niobium pentafluoride (P4/n, tetragonal) by rev-vdW-DF2 -> volume 14 Å³ per atom [experiment: NbF5 (C2/m): volume = 14.72 Å³/atom (diffraction)]
TiCuPt3Al (Amm2, orthorhombic) by EAM (force field) (remark: doubtful: it relaxed to a cell whose proportions differ from the given one's by over 8%) -> volume 15 Å³ per atom
Ca5Au2 (C2/c, monoclinic), -2.4% [010] uniaxial strain by r²SCAN -> volume 32 Å³ per atom [experiment: unstrained Ca5Au2 (C2/c): volume = 31.50 Å³/atom (diffraction)]
Nb5Pt2 (I4/mmm, tetragonal) by MACE-MPA-0 (machine-learned potential) -> volume 17 Å³ per atom
Mg2NiCu (Fm-3m, cubic) by HSE -> volume 15 Å³ per atom
ZrPdGa (P63/mmc) by PET-OMat-S (machine-learned potential) -> volume 17 Å³ per atom
Sn3Ge2Si7 (Cm, monoclinic) by r²SCAN -> volume 24 Å³ per atom
W2CoAl3 (R-3m, rhombohedral), biaxially strained by -3% in the (0001) plane by PET-OMAD-S (machine-learned potential) -> volume 13 Å³ per atom
HfSeH2 (R3m) by vdW-DF2 -> volume 13 Å³ per atom
Pt2CuAl (P2/m, monoclinic) by GGA-PBEsol -> volume 14 Å³ per atom
W2CrTe4Se2 (P3m1, trigonal), non-spin-polarized by rev-vdW-DF2 -> volume 24 Å³ per atom
Cu2ZnSnSe4 (I-42m) by r²SCAN -> volume 23 Å³ per atom [experiment: volume = 22.93 Å³/atom (diffraction)]
ZrMo7 (P4/mmm, tetragonal) by GGA-PBEsol -> volume 16 Å³ per atom
CrNi2Al3 (P4/mmm, tetragonal), biaxially strained by -2% in the (001) plane by GGA-PBEsol (remark: not the ground state) -> volume 12 Å³ per atom
AsAl3N3Sb (Cm) by HSE -> volume 19 Å³ per atom
V5Pd (C2/m, monoclinic), biaxially strained by -1.5% in the (001) plane by GGA-PBEsol -> volume 13 Å³ per atom